First-principles data

1. InAl₅N₆ (P3m1, no. 156), Si-on-Al substitution (site 3 of 5), 1/20 substitution: RPBE (remark: doubtful: it includes the strain energy of another functional's geometry) substitution energy 2.1 eV
2. Ga₂AlAsSb₂ (P2₁, no. 4), In-on-Ga substitution (next to 4 Sb), 1/8 substitution: r²SCAN0 (remark: doubtful) theoretical maximum bandgap in the neighbourhood of the Fermi energy 1.307 eV, theoretical gap between the highest occupied and lowest unoccupied levels 1.307 eV
3. MgZnO₂ (Amm2, no. 38), neutral O self-interstitial, (101̄0) biaxial strain ε = -0.5%, 32-atom cell, relative to the pure elements: DFT-PBEsol energy of formation 1.7 eV
4. Zn6AlGa3O12 (Pm): DFT (LDA) hole conductivity effective mass (directional harmonic mean) 1.026 m_e, energy relative to the composition-weighted average of Zn₃Ga₂O₆ and Zn₃Al₂O₆ in their R3m forms 15.56 meV atom⁻¹
5. BaClBr(1 0 0) surface (P4/nmm, no. 129), 9.9 Å thick layer: DFT-PBEsol electron affinity 2.5 eV
6. InAl₂N₃ (P3m1, no. 156), neutral vacancy on the N sublattice (site 3 of 6), 36-atom supercell: DFT-PBE total magnetization of the cell 1 Bohr magnetons, largest local magnetic moment (spin contribution) 0.153 Bohr magnetons
7. Pt₆GaBi (P4/mmm, no. 123), Hg-on-Ga substitution, 1/4 substitution: DFT-PBE density of states N(E) averaged over approximately EF ± 0.4 eV 0.518 states/eV per atom
8. Ba₂CoMnO₅ (P4/mmm, no. 123): DFT-PBE (remark: doubtful) density of states N(E) averaged over approximately EF ± 0.4 eV 0.498 states/eV per atom, spin polarization near the Fermi level -51.73 %
9. In5Al2As7 (Cm), neutral As vacancy (site 2 of 7), 42-atom cell, from the pure elements: DFT-PBE (remark: doubtful) energy of formation 2.2 eV
10. GeSb₂Se₂Te₂ (R3m, no. 160), 2D form, layer number N = 1: rev-vdW-DF2 (remark: doubtful) electron affinity 4.7 eV
11. AlGa5As4Sb2 (P1): DFT-PBE formation enthalpy -0.3 eV/atom
12. W₃Mo₂ (Fmmm, no. 69): DFT-PBEsol density of states N(E) averaged over approximately EF ± 0.2 eV 0.525 states/eV per atom
13. anatase HfO2 (I41/amd), (001) surface, 5.2 Å film: DFT-PBEsol electron affinity 2.1 eV; vs lab value: HfO2 (phase not stated): electron affinity 2.5 eV
14. CsCaYTe₃ (Cmcm, no. 63), Bi-on-Te substitution (4-fold site), 1/18 substitution: DFT-PBE total magnetization of the cell 1.002 Bohr magnetons, largest local magnetic moment (spin contribution) 0.320 Bohr magnetons
15. Ir2SbAsS2 (P21): DFT-PBEsol volume per atom 17 A^3/atom
16. AgCuIn4 (I422), (100) surface, 13.5 Å film: DFT-r2SCAN WF 4.1 eV
17. silver tin diselenide (R3̄m, no. 166), Sb-on-Sn substitution, 1/7 substitution: DFT-PBE density of states N(E) averaged over approximately EF ± 0.4 eV 0.273 states/eV per atom
18. tetragonal zirconium(IV) oxide(1 0 0) surface, 7.2 Å thick layer: DFT-r2SCAN electron affinity 2.2 eV; vs lab value: ZrO2 (phase not stated): electron affinity 2.5 eV
19. HfZr2TiO8 (Pm), neutral O vacancy (site 4 of 8), 24-atom cell: DFT-PBE largest host-atom relaxation distance 0.227 Å
20. rock-salt titanium(III) nitride(0 0 1) surface, 6.3 Å thick layer: BLYP (remark: doubtful: it includes the strain energy of another functional's geometry) γ_surf 0.8 J m-2
21. HfGeSi₂O₈ (Pmm2, no. 25): DFT-PBEsol a 6.246 Å, lattice parameter b 6.256 Å, cell parameter along the c axis 5.777 Å
22. zinc-blende GaSb (F-43m): SevenNet-0 (machine-learned potential) formation enthalpy -0.1 eV/atom; vs lab value: formation enthalpy -0.217 eV per atom
23. SnGeTe₂(0 1 0) surface (Cm, no. 8), 8.6 Å thick layer: DFT-HSE06 theoretical electronic band gap 0.8 eV
24. HfNiGeSi (Pmn21), (100) surface, 5.8 Å film: DFT-PBEsol γ_surf 1.5 J m-2
25. MgCd₃O₄(0 1 0) surface (Cm, no. 8), 5.3 Å thick layer: DFT-r2SCAN ionization energy 5.9 eV
26. zinc-blende AlAs (F-43m), (110) surface, 4.0 Å film: DFT-PBE theoretical electronic band gap 1.9 eV; vs lab value: bulk AlAs (F-43m): band gap 2.17 eV (300 K)
27. Hf₄ZrNbN₆ (P3m1, no. 156): DFT-PBEsol density of states N(E) averaged over approximately EF ± 0.4 eV 0.320 states/eV per atom
28. HfMoN₂(112̄0) surface (P6̄m2, no. 187), 9.1 Å thick layer: DFT-PBE mean nearest-neighbour distance 2.054 Å, film thickness (nucleus to nucleus) 7.718 Å, smallest interatomic separation 2.007 Å
29. RuNiSi₄(1 0 1) surface (P4/mmm, no. 123), 6.4 Å thick layer: DFT-PBEsol density of states N(E) averaged over approximately EF ± 0.2 eV 0.422 states/eV per atom
30. Li₂PdH₂ (Fmmm, no. 69): DFT-r2SCAN a 4.357 Å, lattice parameter b 4.362 Å, cell parameter along the c axis 10.24 Å, crystallographic density Dx 4.174 g/cm^3, mean nearest-neighbour distance 1.789 Å, nearest-neighbor distance averaged over Li atoms 1.966 Å
31. zinc-blende scandium(III) nitride(1 1 0) surface, 5.1 Å thick layer: DFT-PBE (remark: doubtful: it includes the strain energy of another functional's geometry) γ_surf 1.6 J m-2
32. TaNbMoP₃ (Amm2, no. 38): DFT-r2SCAN density of states N(E) averaged over approximately EF ± 0.4 eV 0.345 states/eV per atom